Simulation summary

rhombohedral SnSi4CGe4 (R3m) | r²SCAN | volume: 20.4 Å³/atom
tetragonal ordered Hf0.5Zr0.5SiO4 (I-4m2) | GGA-PBE | volume: 11.1 Å³/atom
trigonal NiAgIn (P3m1), -1% [1-100] uniaxial strain | GGA-PBEsol | volume: 15.6 Å³/atom
SiGe (Cm), at 1 GPa | GGA-PBE | volume: 21.8 Å³/atom
orthorhombic PbSn3O8 (Cmmm) | r2SCAN+rVV10 | volume: 12.5 Å³/atom
cubic K2RbBiCl6 (Fm-3m) | PET-MAD-S 1.6 (machine-learned potential) | volume: 37.8 Å³/atom
MgSiN2 (P3m1) | LDA | volume: 10.6 Å³/atom
orthorhombic TiSnSi2O8 (Pmmn) | rigid-ion Morse (force field) | volume: 9.8 Å³/atom
rocksalt InTe, pressure: 1 GPa | GGA-PBEsol | volume: 28.4 Å³/atom [expt.: InTe (Fm-3m) at ambient pressure: volume 29.22 Å³/atom (diffraction)]
tetragonal ordered Ga0.5Al0.5Bi (P-4m2) | MACE-MPA-0 (machine-learned potential) | volume: 32.9 Å³/atom
tetragonal TiNbCo6 (P4/mmm) | SevenNet-0 (machine-learned potential) | volume: 11.9 Å³/atom
rhombohedral NiCu3 (R-3m), +1% (0001) biaxial strain | MEAM (force field) | volume: 11.7 Å³/atom
trigonal MgZn5O6 (P3m1) | GGA-PBEsol | volume: 11.9 Å³/atom
rhombohedral ordered Hg0.5Zn0.5S0.5Te0.5 (R3m) | Stillinger-Weber (force field) | volume: 26.0 Å³/atom
tetragonal Ba2TiNbO6 (P4/mmm), -1% (001) biaxial strain | optB88-vdW | volume: 13.3 Å³/atom
monoclinic ordered In0.5Al1.5O3 (Cm) | SevenNet-0 (machine-learned potential) | volume: 10.9 Å³/atom